Crystal & Symmetry & Case & Theory & Average volume per atom [Å³/atom] & observed \\
\hline
Cu & #225 & - & PET-MAD-S 1.6 (machine-learned potential) & 11.5 & volume = 11.83 Å³/atom (diffraction) \\
Mo2 S1 Se2 Te1 & #160 & (2,2) superlattice & PBE+D3(BJ) & 20.1 & - \\